1. MoTaC2 (space group P-3m1): LAK electronic density of states near the Fermi level (within about 0.2 eV) 0.585 states/eV per atom, avg. Fermi velocity vF 3.856 10⁵ m/s
2. K2CaC2O6 (space group R-3m), -0.5% (0001) biaxial strain: LDA harmonic mean of the directional hole effective masses 1.986 m_e, total energy per atom referenced to zero strain 0.287 meV/atom, average in-plane stress (σxx + σyy)/2 (tensile > 0) -0.713 GPa
3. CoNiSi2 (space group Pmc21), -1.5% (010) biaxial strain: GFN1-xTB (tight binding) volume per atom 13 Å³ per atom
4. alpha-NaVO2, +3% (001) biaxial strain, out-of-plane dimension fixed: r2SCAN (remark: not the ground state) largest local magnetic moment (spin contribution) 1.859 Bohr magnetons; vs expt.: unstrained NaVO2 (C2/m): ordered moment = 0.98 μB (powder, for V)
5. Cs2NaCrF6 (space group R-3m): PBE+U largest local magnetic moment (spin contribution) 2.910 Bohr magnetons
6. NdOI (space group P4/nmm), under 8 GPa pressure: PBE+D3(BJ) largest local magnetic moment (spin contribution) 2.865 Bohr magnetons
7. MnCo2Ge (space group Fm-3m), at 8 GPa: PBEsol volume per atom 11 Å³ per atom
8. SnSi3C2Ge2 (space group P3m1): PBE volume per atom 16 Å³ per atom
9. Si2CGe (space group P3m1): LDA electronic density of states near the Fermi level (within about 0.2 eV) 0.172 states/eV per atom
10. alpha-cristobalite silica, +1.2% (001) biaxial strain: PBEsol a-axis lattice constant 5.107 Å, lattice constant c 7.072 Å, theoretical density 2.163 g/cc, mean nearest-neighbour distance 1.619 Å, shortest Si–neighbor distance in the first coordination shell 1.619 Å, largest Si–ligand distance in the first coordination shell 1.620 Å; vs expt.: unstrained SiO2 (P41212): a = 4.973, c = 6.926 Å (diffraction); unstrained SiO2 (cristobalite, P41212): density = 2.26 g/cm³ (X-ray density, phase in fly ash sintered at 1200 C, X-ray diffraction)
11. Ru7Rh3 (space group P-6m2): PBEsol volume per atom 13 Å³ per atom
12. PtPb4 (space group P4/nbm), -0.75% (100) biaxial strain: SevenNet-0 (machine-learned potential) total energy per atom referenced to zero strain 0.601 meV/atom, average in-plane stress (σxx + σyy)/2 (tensile > 0) -0.454 GPa